DFT results

LDA run on MgAgSb (F-43m), at 3 GPa finished: volume = 21 Å³ per atom; vs experiment: MgAgSb (I-4c2) at ambient pressure: volume = 22.27 Å³/atom (diffraction)